Formula & Symmetry & Case & Theory & Result & lab value \\
\hline
V$_{2}$CO & P-6m2 & - & SevenNet-0 (machine-learned potential) & arithmetic mean of the Voigt and Reuss shear moduli 35.73 GPa; aggregate Young's modulus Y (VRH) 100.3 GPa; C$_{11}$ 262.3 GPa; C$_{12}$ 130.3 GPa; C$_{13}$ 93.59 GPa; C$_{33}$ 418.8 GPa & - \\
BaNbAg$_{2}$Sb$_{4}$ & P4mm & - & PET-OMAD-S (machine-learned potential) & arithmetic mean of the Voigt and Reuss shear moduli 13.14 GPa; aggregate Young's modulus Y (VRH) 36.71 GPa; C$_{11}$ 74.57 GPa; C$_{12}$ 71.09 GPa; C$_{13}$ 44.60 GPa; C$_{33}$ 71.69 GPa & - \\
zinc-blende InP & F-43m & - & AM05 & arithmetic mean of the Voigt and Reuss shear moduli 32.71 GPa; aggregate Young's modulus Y (VRH) 83.85 GPa; C$_{11}$ 92.69 GPa; C$_{12}$ 49.64 GPa; C$_{44}$ 43.31 GPa & shear modulus 34.3 GPa (isotropic average of measured elastic constants), Young's modulus 89 GPa, C11 102.2 GPa (zinc blende, 300 K), C12 56.1 GPa (zincblende, 300 K), C44 45.6 GPa \\
Zn$_{4}$GeSi$_{3}$As$_{8}$ & P-4 & - & MACE-MPA-0+D3(BJ) (machine-learned potential) & arithmetic mean of the Voigt and Reuss shear moduli 29.93 GPa; aggregate Young's modulus Y (VRH) 79.41 GPa; C$_{11}$ 104.8 GPa; C$_{12}$ 64.92 GPa; C$_{13}$ 64.23 GPa; C$_{33}$ 92.10 GPa & - \\
Co$_{3}$Pt$_{2}$Cu$_{3}$ & P4mm & - & PET-OMat-S (machine-learned potential) & arithmetic mean of the Voigt and Reuss shear moduli 73.46 GPa; aggregate Young's modulus Y (VRH) 192.9 GPa; C$_{11}$ 233.7 GPa; C$_{12}$ 138.7 GPa; C$_{13}$ 142.3 GPa; C$_{33}$ 231.9 GPa & - \\
GaAs & Fm-3m & on the lattice of InAs & GFN1-xTB (tight binding) & arithmetic mean of the Voigt and Reuss shear moduli 19.64 GPa; aggregate Young's modulus Y (VRH) 53.88 GPa; C$_{11}$ 115.7 GPa; C$_{12}$ 47.22 GPa; C$_{44}$ 13.30 GPa; Voigt-Reuss-Hill Poisson ratio ν$_{VRH}$ 0.372 & unstrained GaAs (F-43m): shear modulus 48.7 GPa, Young's modulus 116 GPa, Poisson's ratio 0.244 (isotropic average of measured elastic constants) \\
magnesite (MgCO3) & R-3c & - & MACE-MPA-0 (machine-learned potential) & arithmetic mean of the Voigt and Reuss shear moduli 60.32 GPa; aggregate Young's modulus Y (VRH) 152.4 GPa; Voigt-Reuss-Hill Poisson ratio ν$_{VRH}$ 0.263; longitudinal acoustic velocity (polycrystalline average) 8.044 km/s; polycrystalline transverse sound velocity 4.562 km/s; θ$_{D}$^el 709.1 K & shear modulus 68 GPa (magnesite), Young's modulus 169.7 GPa (magnesite), Poisson's ratio 0.251 (calcite type, 298 K, Hill average of single-crystal stiffnesses, ultrasonic pulse), longitudinal speed of sound 8.241 km/s (calcite type, 298 K, Hill average of single-crystal stiffnesses, ultrasonic pulse), transverse speed of sound 4.751 km/s (calcite type, 298 K, Hill average from measured single-crystal stiffnesses, ultrasonic pulse), Debye temperature 746.8 K (single crystal, 298 K, from elastic constants, Hill average from single-crystal elastic constants, ultrasonic pulse) \\
CeB$_{5}$C & P4mm & - & MACE-MPA-0 (machine-learned potential) & arithmetic mean of the Voigt and Reuss shear moduli 103.5 GPa; aggregate Young's modulus Y (VRH) 267.5 GPa; C$_{11}$ 445.1 GPa; C$_{12}$ 113.0 GPa; C$_{13}$ 84.62 GPa; C$_{33}$ 475.8 GPa & - \\
YP & F-43m & - & PBEsol & arithmetic mean of the Voigt and Reuss shear moduli 6.43 GPa; aggregate Young's modulus Y (VRH) 18.61 GPa; energy difference ΔE vs. the rock salt (B1) structure 640.7 meV per atom; Voigt-Reuss-Hill Poisson ratio ν$_{VRH}$ 0.447; longitudinal acoustic velocity (polycrystalline average) 4.521 km/s & - \\
Pb$_{2}$MgS$_{2}$Se & P-3m1 & - & PET-OMat-S (machine-learned potential) & arithmetic mean of the Voigt and Reuss shear moduli 29.57 GPa; aggregate Young's modulus Y (VRH) 75.02 GPa; C$_{11}$ 82.25 GPa; C$_{12}$ 36.28 GPa; C$_{13}$ 38.33 GPa; C$_{33}$ 98.14 GPa & - \\
Ge$_{2}$Si & P3m1 & - & GFN1-xTB (tight binding) & arithmetic mean of the Voigt and Reuss shear moduli 36.67 GPa; aggregate Young's modulus Y (VRH) 94.31 GPa; C$_{11}$ 127.5 GPa; C$_{12}$ 50.50 GPa; C$_{13}$ 43.21 GPa & - \\
Fe$_{3}$Co$_{2}$Ni$_{7}$ & Pmm2 & - & EAM (force field) & arithmetic mean of the Voigt and Reuss shear moduli 65.65 GPa; aggregate Young's modulus Y (VRH) 173.2 GPa; Voigt-Reuss-Hill Poisson ratio ν$_{VRH}$ 0.319; longitudinal acoustic velocity (polycrystalline average) 5.343 km/s; polycrystalline transverse sound velocity 2.755 km/s; θ$_{D}$^el 411.2 K & - \\
L12 Au$_{3}$Ag & - & - & PET-OMAD-S (machine-learned potential) & arithmetic mean of the Voigt and Reuss shear moduli 28.39 GPa; aggregate Young's modulus Y (VRH) 79.97 GPa; C$_{11}$ 172.5 GPa; C$_{12}$ 131.6 GPa; C$_{44}$ 35.36 GPa; Voigt-Reuss-Hill Poisson ratio ν$_{VRH}$ 0.408 & - \\
trigonal AsCaNbO6 & P312 & - & MACE-MPA-0 (machine-learned potential) & arithmetic mean of the Voigt and Reuss shear moduli 46.77 GPa; aggregate Young's modulus Y (VRH) 121.8 GPa; C$_{11}$ 227.8 GPa; C$_{12}$ 110.6 GPa; C$_{13}$ 50.35 GPa; C$_{33}$ 119.7 GPa & - \\
trigonal Ga4TeSeS2 & P3m1 & - & SevenNet-0+D3(BJ) (machine-learned potential) & arithmetic mean of the Voigt and Reuss shear moduli 11.68 GPa; aggregate Young's modulus Y (VRH) 30.05 GPa; C$_{11}$ 56.15 GPa; C$_{12}$ 22.10 GPa; C$_{13}$ 10.82 GPa; C$_{33}$ 28.35 GPa & - \\
fcc Pt & - & - & EAM (force field) & arithmetic mean of the Voigt and Reuss shear moduli 62.15 GPa; aggregate Young's modulus Y (VRH) 173.6 GPa; C$_{11}$ 341.9 GPa; C$_{12}$ 250.1 GPa; C$_{44}$ 76.11 GPa; Voigt-Reuss-Hill Poisson ratio ν$_{VRH}$ 0.397 & shear modulus 64 GPa (approximate, sample dependent), Young's modulus 167 GPa (thin rod), C11 346.7 GPa (single crystal, 300 K), C12 251 GPa (fcc), C44 76.5 GPa (fcc), Poisson's ratio 0.39 (298 K, annealed) \\